Ta2Nb2Ru (I4/mmm)
functional: DFT-PBEsol
elastic constant C33: 357.1 GPa
elastic constant C44: 78.73 GPa
Drude plasma energy (mean over directions): 5.702 eV
Drude plasma energy (in the basal plane): 6.333 eV
Drude plasma energy (along c): 4.162 eV
resistivity times mean free path, ρλ (mean over directions): 9.843 10⁻¹⁶ Ω m²

Ta2TiWSi4 (Pmm2)
functional: HISS
density of states within about 0.2 eV of the Fermi level: 0.293 states/eV per atom

tetrarooseveltite (BiAsO4)
functional: WC
formation energy: -1.22 eV/atom
experiment: BiAsO4 (phase not stated): formation enthalpy -795.21 kJ/mol (298.15 K)

Mg4Al (No. 71)
functional: optB88-vdW
remark: doubtful: it includes the strain energy of another functional's geometry
formation energy: 0.00 eV/atom

Mg4AuCu (I422)
functional: DFT (r2SCAN)
density: 5.250 g/cm³
mean distance to the nearest neighbour: 2.735 Å
lattice constant a: 6.500 Å
lattice constant c: 5.355 Å
mean distance from the Au site to its 10 nearest neighbours: 2.747 Å

Cu2TlGaSe4 (No. 121)
functional: MACE-MPA-0+D3(BJ) (machine-learned potential)
volume: 23.5 Å³/atom

La2FeAlO6 (No. 87), under biaxial strain of +3% in the (001) plane
functional: DFT (r2SCAN)
remark: not the ground state; doubtful: two programs disagree under PBEsol
calculated band gap: 1.32 eV

In2GaSb3 (Imm2)
functional: DFT-PBEsol
shear modulus (Hill average): 23.18 GPa
Young's modulus (Hill average): 59.41 GPa
Poisson's ratio (Hill average): 0.281
Vickers hardness (empirical estimate): 3.501 GPa
longitudinal speed of sound in a polycrystal: 3.669 km/s
transverse speed of sound in a polycrystal: 2.024 km/s

LuTaN2 (No. 194)
functional: MACE-MPA-0 (machine-learned potential)
elastic constant C44: 197.7 GPa
Poisson's ratio (Hill average): 0.242
longitudinal speed of sound in a polycrystal: 6.497 km/s
transverse speed of sound in a polycrystal: 3.788 km/s
elastic Debye temperature: 554.4 K

In2Al3As3P2 (No. 160), under biaxial strain of -1% in the (0001) plane
functional: hybrid DFT (HSE06)
calculated smallest direct gap: 2.232 eV

TaMo2 (P4/nmm)
functional: PBEsol+DMFT
largest lasting moment of a d shell in the paramagnet: 0.089 μB
largest instantaneous moment of a d shell: 1.754 μB
mass enhancement of the quasiparticles: 1.055

Au6LiAgZn4 (No. 139)
functional: PET-OMAD-S (machine-learned potential)
remark: doubtful: it relaxed to a cell whose proportions differ from the given one's by over 8%
bulk modulus: 120 GPa

Hg2Zn3CdSe6 (P1)
functional: Stillinger-Weber (force field)
transverse speed of sound in a polycrystal: 1.970 km/s
elastic Debye temperature: 223.7 K

Cs2Li3At5 (No. 12), under biaxial strain of +3.6% in the (100) plane
functional: HISS+SOC
calculated band gap: 3.10 eV

AlGa3Se4 (No. 5)
functional: EV93
calculated band gap: 1.39 eV

BaRhPO6 (P312)
functional: optPBE-vdW
formation energy: -1.91 eV/atom

Cs2SnCl2I2 (No. 139)
functional: PET-OMAD-S+D3(BJ) (machine-learned potential)
bulk modulus: 18 GPa

A15 W, (110) in-plane biaxial strain of +2.4%, no out-of-plane cell relaxation
functional: hybrid DFT (HSE06)
remark: without LO-TO splitting
highest zone-center phonon: 226 cm-1

DyIrSi3 (I4mm)
functional: HSE12s
magnetic moment: 0.99 μB/atom

LiY2AuO2Te2 (P-4m2), +1.6% uniaxial strain along [100]
functional: HISS
volume: 19.8 Å³/atom

Mg2Cd2HgTe5 (R3m)
functional: r²SCAN+rVV10+SOC
calculated smallest direct gap: 0.677 eV

ScSbSe (No. 129), +4.5% uniaxial deformation along [001]
functional: r²SCAN+SOC
calculated band gap: 0.00 eV

TiCoCuIn (No. 216)
functional: DFT-PBEsol
lowest optical phonon at the zone centre (negative if imaginary): 121.0 cm⁻¹

CsK2BiF6 (No. 146), in the CsRb2BiF6 lattice
functional: r²SCAN+rVV10
calculated smallest direct gap: 5.174 eV

CuAl4Si (I41/amd)
functional: mBEEF
density of states within about 0.4 eV of the Fermi level: 0.294 states/eV per atom

TiRuAs (No. 189)
functional: WC
density of states within about 0.2 eV of the Fermi level: 0.779 states/eV per atom

ZrTi3 (No. 63)
functional: hybrid DFT (HSE06)
density of states within about 0.2 eV of the Fermi level: 0.620 states/eV per atom

Sr2CaS3 (No. 164)
functional: evGW0@r²SCAN
calculated band gap: 4.53 eV

BaTa2F6 (No. 162)
functional: M06-SX
calculated band gap: 0.78 eV

SrAgSCl (No. 129), +1.2% uniaxial deformation along [001]
functional: DFT (LDA)
calculated band gap: 1.01 eV

ZnSnF6 (No. 148)
functional: DFT (r2SCAN)
volume: 13.3 Å³/atom
experiment: volume 13.55 Å³/atom (diffraction)

Cd2Zn3Se3Te2 (No. 160)
functional: vdW-DF-cx
formation energy: -0.43 eV/atom